Calculated properties

| compound | symmetry | case | functional | remark | result | expt. |
|---|---|---|---|---|---|---|
| BaCaPt2O6 | Amm2, No. 38 | - | DFT (PBEsol) | - | E_f -1.57 eV per atom | - |
| Co4Sb3AsS4 | P1 | - | MS1 | - | calculated band gap Eg 0.88 eV | - |
| CsPbBr3 | R-3c | +3% biaxial strain in the (0001) plane | ωB97X | - | average volume per atom 42.3 A^3/atom | unstrained CsPbBr3 (Pnma): volume = 39.66 Å³/atom (293 K, diffraction) |
| MoRh2Al | I4/mmm, No. 139 | - | DFT (PBEsol) | - | in-plane Drude plasma frequency 4.661 eV; c-axis Drude plasma frequency 4.019 eV; ⟨ρλ⟩ (orientational average) 9.641 10⁻¹⁶ Ω m²; product of resistivity and electron mean free path in the ab plane 9.055 10⁻¹⁶ Ω m²; ρλ along the c-axis 11.07 10⁻¹⁶ Ω m²; Poisson's ratio from the Hill-averaged bulk and shear moduli 0.364 | - |
| Sc2SbTe | P4/mmm, No. 123 | - | DFT (PBEsol) | - | electrical resistivity at 300 K 25.4 μΩ·cm | - |
| YLuPSbO8 | I-4m2, No. 119 | constrained to the YLuPAsO8 lattice | DFT (PBEsol) | without LO-TO splitting | top zone-centre optical mode 1060 cm⁻¹ | - |
| Li2GeSe2Te | Imm2, No. 44 | - | DFT (PBEsol) | - | direction-averaged hole mass mh (harmonic mean) 0.438 m_e; Hill-averaged shear modulus GH 7.88 GPa; Young's modulus (Voigt–Reuss–Hill average) 21.64 GPa; Poisson's ratio from the Hill-averaged bulk and shear moduli 0.372; longitudinal sound velocity vl (polycrystalline) 3.077 km s⁻¹ | - |
| BaCa4O5 | C2/m, No. 12 | - | SCAN+rVV10 | doubtful: it includes the strain energy of another functional's geometry | E_f -3.17 eV per atom | - |
| Zr2Ta2C3Si | Imm2, No. 44 | - | r2SCAN meta-GGA | - | E_f -0.50 eV per atom | - |
| TlMgInI2Br4 | C2, No. 5 | constrained to the TlCdInI2Br4 lattice | r2SCAN meta-GGA | - | lowest Γ-point phonon frequency excluding acoustic modes (imaginary reported as negative) 27.38 cm⁻¹; mean electronic dielectric constant ε∞ 3.807; long-wavelength refractive index n∞ averaged over polarisation directions 1.951 | - |
| SnGe6Si | R3m, No. 160 | - | DFT (PBEsol) | without LO-TO splitting | top zone-centre optical mode 376 cm⁻¹ | - |
| TiAg2Sb | P4/mmm, No. 123 | - | r2SCAN meta-GGA | - | product of resistivity and electron mean free path in the ab plane 11.98 10⁻¹⁶ Ω m²; ρλ along the c-axis 41.97 10⁻¹⁶ Ω m² | - |
| ZnSnSb2 | I-42d | +1.2% biaxial strain in the (001) plane | AM05 | - | strain-induced change in total energy 1.680 meV atom⁻¹; half-trace of the in-plane stress tensor (compression negative) 0.763 GPa | - |
| MgHg3RhNi | C2/m, No. 12 | at a pressure of 4 GPa | r2SCAN meta-GGA | - | longest Ni bond length in the first coordination shell 2.883 Å; volume change -3.879 % | - |
| CaMgAu2 | P4/mmm, No. 123 | - | r2SCAN meta-GGA | - | lowest Γ-point phonon frequency excluding acoustic modes (imaginary reported as negative) 59.21 cm⁻¹ | - |
| inverse perovskite Ti3InN | - | - | r2SCAN meta-GGA | - | lowest Γ-point phonon frequency excluding acoustic modes (imaginary reported as negative) 172.2 cm⁻¹ | - |
| In | I4/mmm, No. 139 | uniaxial [001] strain of -1% | DFT (PBEsol) | - | electronic density of states near the Fermi level (within about 0.2 eV) 0.437 states/eV per atom; mean Fermi velocity ⟨vF⟩ 15.19 10⁵ m/s; ħω_p (directional average) 10.71 eV; in-plane Drude plasma frequency 10.57 eV; c-axis Drude plasma frequency 10.97 eV; ⟨ρλ⟩ (orientational average) 6.890 10⁻¹⁶ Ω m² | unstrained In (I4/mmm): plasma energy = 10.9 eV (unrestricted Drude plus two-Lorentz fit) |
| Sc4TiO8 | C2/m | -0.75% biaxial strain in the (010) plane | r2SCAN meta-GGA | - | average volume per atom 12.0 A^3/atom | - |
| CrB-type ScSi | - | -3% [010] uniaxial strain, lateral dimensions fixed | CHGNet 0.3.0 (machine-learned potential) | without LO-TO splitting | top zone-centre optical mode 273 cm⁻¹ | - |
| Zr3Ni | P4/mmm, No. 123 | - | EAM (force field) | - | average volume per atom 19.3 A^3/atom | - |
| PbCdSn2Te4 | P2/m | - | HSE06 hybrid DFT | - | average volume per atom 31.6 A^3/atom | - |
| WNbSiN | Pmm2, No. 25 | - | DFT (PBEsol) | - | electrical resistivity at 300 K 27.4 μΩ·cm | - |
| ScCuS2 | P-421m | - | r2SCAN meta-GGA | - | average volume per atom 17.7 A^3/atom | ScCuS2 (P3m1): volume = 18.40 Å³/atom (diffraction) |
| cubic KTaO3 | - | +2.4% [001] uniaxial strain, lateral dimensions fixed | r2SCAN meta-GGA | - | average nearest-neighbor distance 2.170 Å; shortest Ta nearest-neighbour distance 1.995 Å; longest Ta bond length in the first coordination shell 2.043 Å | - |